Computed values

Task: estimate the MACE-MPA-0 (machine-learned potential) result for the magnesium zirconium copper germanide Mg$_2$ZrCu$_4$Ge in P4/mmm.
Answer: volume per atom 15.8 Å3/atom

Q: What does SevenNet-0+D3(BJ) (machine-learned potential) give for the barium strontium niobium oxide Ba$_3$Sr$_2$Nb$_4$O$_{15}$ in P3m1?
A: The volume per atom is 14.3 Å3/atom.

Q: What does rVV10 give for C$_2$H$_6$N$_{10}$O$_2$ in P$\bar{1}$ (biaxial ε$_∥$ = -1%, (001) plane)?
A: The volume per atom is 8.6 Å3/atom.
Measurements on unstrained C2H6N10O2 (P-1) find a volume of 8.77 Å³/atom (298 K, diffraction).

Task: estimate the HSE06 hybrid DFT result for ordered BaPdSe$_{0.5}$S$_{1.5}$ in Pm.
Answer: volume per atom 26.6 Å3/atom

Task: estimate the r2SCAN meta-GGA result for the Hf-Zn-Al-Ga compound HfZn$_3$AlGa$_2$ in C2/c.
Answer: volume per atom 17.7 Å3/atom

Task: estimate the DFT (PBEsol) result for the cadmium beryllium sulfide Cd$_2$Be$_5$S$_7$ in R3m.
Answer: volume per atom 16.8 Å3/atom

Q: What does CHGNet 0.3.0 (machine-learned potential) give for Sn2MnReO6 in Fm-3m?
A: The volume per atom is 13.6 Å3/atom.

Q: What does DFT (PBEsol) give for the titanium nickel gallium nitride Ti$_4$NiGaN$_2$ in P$\bar{6}$m2 (-1.5% [1$\bar{1}$00] uniaxial strain)?
A: The volume per atom is 12.0 Å3/atom.

Task: estimate the DFT (PBEsol) result for MoFe4Au in F-43m (remark: doubtful).
Answer: volume per atom 12.2 Å3/atom

Q: What does r2SCAN meta-GGA give for the Sr-Rh-Pt compound Sr$_2$Rh$_2$Pt in Immm?
A: The volume per atom is 22.6 Å3/atom.

Q: What does PET-OMat-S (machine-learned potential) give for Si$_5$CSn$_4$ in R3m (under an applied pressure of 6 GPa)?
A: The volume per atom is 22.2 Å3/atom.

Task: estimate the PET-OMat-S (machine-learned potential) result for Mn2Co3Al in Cmmm (+1% uniaxial strain along [001]).
Answer: volume per atom 11.5 Å3/atom

Task: estimate the HSE06 hybrid DFT result for nickel orthosilicate in Fd$\bar{3}$m.
Answer: volume per atom 9.3 Å3/atom
Measurements on Ni2SiO4 (Fd-3m) find a volume of 9.30 Å³/atom (293 K, diffraction).

Task: estimate the r2SCAN meta-GGA result for SrGaSiH in P3m1.
Answer: volume per atom 18.7 Å3/atom
Measurements on it find a volume of 19.00 Å³/atom (diffraction).

Q: What does PET-MAD-S 1.6 (machine-learned potential) give for the La-Ru-Ga compound LaRu$_2$Ga in Cmcm (remark: doubtful: it relaxed to a cell whose proportions differ from the given one's by over 8%)?
A: The volume per atom is 20.0 Å3/atom.

Task: estimate the MACE-MPA-0 (machine-learned potential) result for ordered Ga$_{0.8}$Al$_{0.2}$As in I$\bar{4}$ (biaxial ε$_∥$ = +1%, (001) plane).
Answer: volume per atom 23.8 Å3/atom

Q: What does MACE-MPA-0 (machine-learned potential) give for the iron iridium copper germanide Fe$_4$IrCuGe$_2$ in P$\bar{4}$m2?
A: The volume per atom is 12.7 Å3/atom.

Q: What does DFT (PBEsol) give for AlRuCaBaO$_6$ in F$\bar{4}$3m (remark: not the ground state)?
A: The volume per atom is 11.5 Å3/atom.

Q: What does MS-B86bl give for V2CrMo in P4/mmm?
A: The volume per atom is 13.3 Å3/atom.

Q: What does HSE06+D3 give for SiHF3 in P63 (at 8 GPa)?
A: The volume per atom is 10.4 Å3/atom.

Q: What does SevenNet-0 (machine-learned potential) give for MnSrTeO$_6$ in P312?
A: The volume per atom is 14.0 Å3/atom.

Q: What does PET-OMat-S (machine-learned potential) give for the Ti-Co-Cu-Al compound Ti$_4$CoCu$_8$Al$_3$ in P4/mmm (biaxial ε$_∥$ = +0.8%, (001) plane)?
A: The volume per atom is 13.6 Å3/atom.

Task: estimate the MACE-MPA-0 (machine-learned potential) result for the Nb-W-Co-Al compound Nb$_3$WCo$_8$Al$_4$ in Pm$\bar{3}$m.
Answer: volume per atom 12.9 Å3/atom

Q: What does HSE06+D3(BJ) give for C$_{20}$H$_{28}$Cl$_2$O$_4$ in P2$_1$/c?
A: The volume per atom is 9.2 Å3/atom.